First-principles data

compound; space group; method; volume [A^3/atom]; experimental value
orthorhombic LaCu₂Pt₃; Cmmm, orthorhombic; PET-OMat-S (machine-learned potential); 17.7; -
γ-trisilicon tetranitride; -; r2SCAN; 8.3; Si3N4 (P63/m): volume = 10.39 Å³/atom (150 K, diffraction)
tetragonal Si₃Ge; P-4m2, tetragonal; SevenNet-l3i5 (machine-learned potential); 21.2; -
Na; Im-3m; PBEsol; 36.2; volume = 39.49 Å³/atom (293 K, diffraction)
hexagonal RbKSr₆; P-6m2, hexagonal; PBEsol; 57.0; -
monoclinic W₂MoSi₃Ge₃; C2, monoclinic; r2SCAN+D3(BJ)-ATM; 14.0; -
tetragonal Ni₄AgCuSnSb; I-4m2, tetragonal; PET-OMat-S (machine-learned potential); 14.1; -
AgGaNBr; R3m; PBEsol; 16.9; -
graphite (carbon); P6₃/mmc, hexagonal; rev-vdW-DF2; 8.7; volume = 8.82 Å³/atom (diffraction)
rutile germanium oxide; P4₂/mnm, tetragonal; PBE; 9.9; volume = 9.26 Å³/atom (diffraction)
BiSbSe3; R3m; PBE+D3(BJ); 27.2; -
rock-salt NaF; Fm-3m; PBEsol; 12.4; volume = 12.49 Å³/atom (341 K, diffraction)
trigonal Ag₃In; P-3m1, trigonal; PBEsol; 18.1; Ag3In (Pm-3m): volume = 17.79 Å³/atom (diffraction)
cubic LaLu₃N₄; Pm-3m, cubic; PET-OMat-S+D3(BJ) (machine-learned potential); 14.5; -
cubic MnNiAs; F-43m, cubic; SevenNet-0 (machine-learned potential); 14.5; -
tetragonal Pb₂SnSe₂Te; I4mm, tetragonal; MACE-MPA-0 (machine-learned potential); 31.3; -
monoclinic In₂Ga₂P₂SbAs; Pm, monoclinic; PBEsol; 25.3; -
FeCoB2; P21/m; PBE; 7.8; -
Co; Fm-3m; PBE; 10.9; volume = 11.13 Å³/atom (291 K, diffraction)
VTaO4; I-4m2; PBEsol; 12.1; -
orthorhombic Al₂PCl; Pmn2₁, orthorhombic; PBE+D3(BJ); 24.3; -
orthorhombic tritantalum pentanitride; Cmcm, orthorhombic; PET-OMat-S (machine-learned potential); 13.0; volume = 12.73 Å³/atom (diffraction)
In4AlGaAs6; Cm; r2SCAN; 26.4; -
cubic AgCuNiSn; F-43m, cubic; r2SCAN; 14.9; -